{"compound": "Mg2NH", "space_group": "Pmmn", "method": "r²SCAN", "volume per atom [Å³ per atom]": 11.1}
{"compound": "Ir2W", "space_group": "Immm", "method": "r²SCAN", "volume per atom [Å³ per atom]": 14.7}
{"compound": "Na3AuS2", "space_group": "R-3c", "method": "r²SCAN", "volume per atom [Å³ per atom]": 23.1, "experimental value": "volume = 23.31 Å³/atom (diffraction)"}
{"compound": "NiGdAs", "space_group": "P-6m2", "method": "r²SCAN", "volume per atom [Å³ per atom]": 18.6}